HfZr2Ni4Ge4 (Immm, #71) by r²SCAN → plasma frequency 2.11 eV, rms electron group velocity at EF 2.72 ×10⁵ m/s, resistivity–mean free path product (ρλ) 39.0 ×10⁻¹⁶ Ω m², minimum plasma frequency 1.13 eV, ωp,max 2.66 eV, ρλ along the most favorable axis 27.8 ×10⁻¹⁶ Ω m²
La2RhAgAu (P21/m, #11) by r²SCAN → plasma frequency 2.90 eV, rms electron group velocity at EF 3.29 ×10⁵ m/s, resistivity–mean free path product (ρλ) 20.5 ×10⁻¹⁶ Ω m², minimum plasma frequency 2.58 eV, ωp,max 3.10 eV, ρλ along the most favorable axis 18.6 ×10⁻¹⁶ Ω m²
Ru (Fmm2, #42) by r²SCAN → plasma frequency 7.85 eV, rms electron group velocity at EF 6.61 ×10⁵ m/s, resistivity–mean free path product (ρλ) 5.55 ×10⁻¹⁶ Ω m², minimum plasma frequency 5.39 eV, ωp,max 9.03 eV, ρλ along the most favorable axis 4.08 ×10⁻¹⁶ Ω m² [expt.: Ru (P63/mmc): product of resistivity and mean free path = 5.06 10⁻¹⁶ Ω m² (film, by Fuchs' model, Fuchs-Sondheimer fit of resistivity against thickness)]
MnPd7As2 (I4/mmm, #139) by r²SCAN → plasma frequency 4.54 eV, rms electron group velocity at EF 5.91 ×10⁵ m/s, resistivity–mean free path product (ρλ) 16.3 ×10⁻¹⁶ Ω m², minimum plasma frequency 4.30 eV, ωp,max 4.99 eV, ρλ along the most favorable axis 14.2 ×10⁻¹⁶ Ω m²